DFT results

- C3HfSi2 [I-4m2, tetragonal]: PET-OMat-S (machine-learned potential) volume 12 Å³/atom
- AsFMo [R3m, rhombohedral], +0.75% uniaxial strain parallel to [1-100]: PBE+D3(BJ) volume 16 Å³/atom
- Ta2NbPO10 [Amm2]: DFT (PBE) volume 16 Å³/atom
- Pb2Pd3Se2 [R-3m, rhombohedral]: DFT (PBEsol) volume 21 Å³/atom
- CdMgSe4Zn2 [Pm, monoclinic]: PBE+SOC volume 26 Å³/atom
- θ-Al2O3 [C2/m]: rigid-ion Morse (force field) volume 9 Å³/atom; vs experiment: volume = 9.37 Å³/atom (diffraction)
- Ta2O5 [Cm], +3% uniaxial strain along [001]: DFT (PBE) volume 13 Å³/atom; vs experiment: unstrained Ta2O5 (Pmmm): volume = 12.73 Å³/atom (diffraction)
- Ga3InO6 [R-3, rhombohedral], R-3 ordering, 50% unlike pairs: DFT (PBEsol) volume 10 Å³/atom
- InGaAl2S6 [R3]: DFT (PBE) volume 19 Å³/atom
- GaIn3Se4 [Cm, monoclinic], +2.4% uniaxial strain parallel to [010]: PET-OMat-S+D3(BJ) (machine-learned potential) volume 28 Å³/atom
- Ru6Ta5Ti [P2/m, monoclinic], 12 GPa: DFT (PBE) volume 15 Å³/atom
- O6RuSnSr2 [I4/m, tetragonal], -1.2% uniaxial strain parallel to [100]: DFT (PBE) (remark: not the ground state) volume 13 Å³/atom